Simulation summary

formula & symmetry & measured & functional & volume [Å³ per atom] \\
\hline
CaC2 & Cmcm & CaC2 (P-1): volume 16.32 Å³/atom (diffraction) & DFT-PBE & 13.1 \\
Hg$_2$STe & R3m, no. 160 & - & DFT-r2SCAN & 30.8 \\
LaSiGeNbO$_8$ & I$\bar{4}$m2, no. 119 & - & MACE-MPA-0 (machine-learned potential) & 12.8 \\
TaNbCN & P3m1, no. 156 & - & DFT-PBEsol & 10.7 \\
Li$_5$NCl$_2$ & R$\bar{3}$m, no. 166 & - & r2SCAN+D3(BJ) & 13.1 \\
GaAl4Sb5 & Imm2 & - & DFT-PBEsol & 29.2 \\
rutile TiO$_2$ & - & volume 10.38 Å³/atom (diffraction) & r2SCAN+rVV10 & 10.3 \\
Pd$_2$CoCuIn$_8$ & P422, no. 89 & - & PET-OMat-S (machine-learned potential) & 20.4 \\